Simulation summary

With r2SCAN, we obtain for orthorhombic NbMoCo6 intermetallic (Pmm2) a V/N of 12.1 Å³ per atom.

Experimentally, SrZn5 (Pnma) has a volume of 19.59 Å³/atom (diffraction). With r2SCAN, we obtain for hexagonal SrZn5 intermetallic (P6/mmm) a V/N of 18.2 Å³ per atom.

In the lab, Al(NO3)3·6H2O (C2/c) shows a volume of 9.63 Å³/atom (diffraction). With r2SCAN+rVV10, we obtain for monoclinic Al(NO3)3·6H2O (C2/c) a V/N of 8.9 Å³ per atom.

In experiments on C18H16Cl2N4Pd (P-1), the volume is 10.83 Å³/atom (293 K, diffraction). Calculations on triclinic C18H16Cl2N4Pd (P-1) with r2SCAN+rVV10 yield a V/N of 10.2 Å³ per atom.

Calculations on tetragonal Ti2NbRh intermetallic (P4/mmm) with r2SCAN yield a V/N of 15.9 Å³ per atom.

With r2SCAN, we obtain for Mg3SbN (Pm-3m) a V/N of 16.4 Å³ per atom.

With r2SCAN, we obtain for monoclinic Ag8Se2S (Cm) a V/N of 19.6 Å³ per atom.

Calculations on Ti4C2AsSe (P-6m2) with r2SCAN yield a V/N of 13.3 Å³ per atom.